Q: What does Tersoff (force field) give for 33R-CSi (under uniaxial strain of +0.5% in the [1$\bar{1}$00] direction)?
A: The energy difference ΔE with respect to the unstrained lattice is 0.364 meV atom⁻¹ and the uniaxial stress σ (positive in tension) is 2.246 GPa.

Task: estimate the PBE+D4 result for magnesium zinc oxide (Mg$_{3}$ZnO$_{4}$) (space group P$\bar{6}$m2).
Answer: formation energy from the elements -2.41 eV/atom

Q: What does r2SCAN meta-GGA give for potassium sodium selenide (KNaSe) (space group F$\bar{4}$3m) (keeping the RbNaSe lattice)?
A: The calculated min. direct gap is 2.294 eV.

Q: What does PET-OMAD-S (machine-learned potential) give for lithium gallium sulfide (LiGaS$_{2}$) (space group P2$_{1}$) (under uniaxial strain of +3.6% in the [100] direction)?
A: The energy difference ΔE with respect to the unstrained lattice is 4.420 meV atom⁻¹ and the uniaxial stress σ (positive in tension) is 1.965 GPa.

Task: estimate the HSE06@PBE result for CsO$_{2}$Sb (space group C2/c).
Answer: calculated min. direct gap 3.448 eV

Task: estimate the DFT (PBEsol) result for C$_{2}$N$_{5}$Nb$_{6}$W (space group P3m1) ((0001) plane strained biaxially by +1%).
Answer: N(E) within ~0.4 eV of E$_{F}$ 0.301 states/eV per atom, energy difference ΔE with respect to the unstrained lattice 4.697 meV atom⁻¹ and avg. in-plane stress (+ = tension) 7.081 GPa

Task: estimate the PET-MAD-S 1.6 (machine-learned potential) result for tungsten nitride (WN) (space group P6$_{3}$mc) ((0001) plane strained biaxially by -1.2%) (remark: without LO-TO splitting).
Answer: ω$_{max}$(Γ) 698 cm⁻¹

Q: What does r2SCAN meta-GGA give for strontium silicide (SrSi$_{2}$) (space group P6/mmm)?
A: The lowest Γ-point phonon frequency excluding acoustic modes (imaginary reported as negative) is -65.63 cm⁻¹.

Q: What does DFT (PBEsol) give for filled skutterudite Fe$_{4}$LaSb$_{12}$?
A: The length of lattice vector a is 9.060 Å, the theoretical density is 8.143 g/cm^3, the mean nearest-neighbour distance is 2.569 Å, the shortest bond length from Fe to its first coordination sphere is 2.518 Å and the maximum distance from Fe to its first-shell neighbors is 2.518 Å.
As measured, it has a = 9.139 Å.

Q: What does MACE-MPA-0 (machine-learned potential) give for iron nickel boride (FeNiB) (space group Amm2) (under uniaxial strain of +1.5% in the [001] direction)?
A: The volume per atom is 9.0 Å³/atom.

Q: What does WC give for intermetallic Ru$_{3}$Rh (space group P$\bar{6}$m2) ((0001) plane strained biaxially by -1%)?
A: The N(E) within ~0.2 eV of E$_{F}$ is 0.885 states/eV per atom and the average Fermi velocity is 5.280 10⁵ m/s.

Q: What does LAK give for O$_{2}$Sb (space group Fm$\bar{3}$m) (under 16 GPa)?
A: The DOS(E$_{F}$) is 0.412 states/eV per atom and the average Fermi velocity is 4.365 10⁵ m/s.